B2 CoGa (#221)
functional: optB88-vdW
electronic density of states near the Fermi level (within about 0.4 eV): 0.626 states/eV per atom

Bi<sub>4</sub>F<sub>2</sub>OSr<sub>8</sub> (#139), germanium replacing bismuth (14-fold site), 1 out of 8
functional: MACE-MPA-0 (machine-learned potential)
substitutional energy: 1.13 eV

ordered Mg<sub>0.2</sub>Zn<sub>0.8</sub>O (#160), nitrogen replacing oxygen (site 2 of 5), 1 out of 20
functional: HSE
calculated largest eigenvalue gap in the neighborhood of the Fermi level: 2.160 eV
calculated E<sub>gap</sub> (HOMO-LUMO): 0.000 eV
observed: Mg0.2Zn0.8O (alloy, wurtzite, P63mc): optical gap = 3.75 eV (film, 300 K, nominal composition, Mg fraction 0.1725 by EDX, Tauc plot of absorption)

body-centered cubic molybdenum
functional: EAM (force field)
mean atomic volume: 15.6 Å^3/atom
observed: volume = 15.57 Å³/atom (diffraction)

PtSc, (110)-oriented film, thickness of about 14 Å, with substitution of the outermost Pt by Ir
functional: GGA-PBEsol
electronic density of states near the Fermi level (within about 0.2 eV): 0.578 states/eV per atom

Fe<sub>2</sub>IrZr<sub>3</sub> (#123), (110) slab, 4.5 Å thick
functional: HSE
remark: doubtful
net magnetic moment μ: 0.39 μB per atom

zinc-blende beryllium sulphide
functional: HSE
calculated largest eigenvalue gap in the neighborhood of the Fermi level: 4.103 eV
calculated E<sub>gap</sub> (HOMO-LUMO): 4.103 eV
observed: band gap = 5.5 eV

Si8Ge5Sn3 (P3m1)
functional: PBEsol0
calculated largest eigenvalue gap in the neighborhood of the Fermi level: 0.515 eV
calculated E<sub>gap</sub> (HOMO-LUMO): 0.515 eV